DFT results

[hybrid DFT (HSE06)] Ba2ScO3F (P4/nmm) (remark: without LO-TO splitting): highest optical phonon frequency at Γ = 604 cm⁻¹
[PET-OMat-S (machine-learned potential)] Ni4ZnAs3 (P-6m2): lowest q = 0 optical phonon frequency ν_opt (minus sign if imaginary) = 78.09 cm⁻¹
[DD-RSH-CAM] MgCN2 (R-3m): calculated E_gap = 6.75 eV
[DSH] Ta2O5 (Cmmm), strained +1.5% in shear between [001] and [100]: calculated direct band gap = 5.219 eV; vs experimental value: unstrained Ta2O5 (Amm2): band gap 4.0 eV (powder, diffuse reflectance)
[DFT (LDA)] δ′-Ti2N, +2% (001) biaxial strain (remark: without LO-TO splitting): highest optical phonon frequency at Γ = 680 cm⁻¹
[LDA+U] MgMoTeO6 (P312): lowest q = 0 optical phonon frequency ν_opt (minus sign if imaginary) = -126.0 cm⁻¹
[DFT (r2SCAN)] HfSiO4 (I41/amd): isotropic average of the lattice thermal conductivity tensor at 300 K = 20.36 W/mK, phonon thermal conductivity perpendicular to the c-axis at 300 K = 19.64 W/mK, phonon thermal conductivity along the c-axis at 300 K = 21.80 W/mK, average κL at 300 K (isotopically pure) = 20.50 W/mK; vs experimental value: thermal conductivity 13.3 W/(m K) (polycrystal, 97.6% dense, 303 K, laser flash and hot disk)
[DFT (r2SCAN)] Ni7Al (I4/mmm), -0.75% (100) biaxial strain: cell length c = 13.93 Å, density ρ = 8.506 g/cm³, average nearest-neighbor distance = 2.442 Å, minimum distance from Ni to its nearest neighbors = 2.424 Å, first-shell Ni bond distance (max.) = 2.503 Å, out-of-plane strain normal to (100) = 0.873 %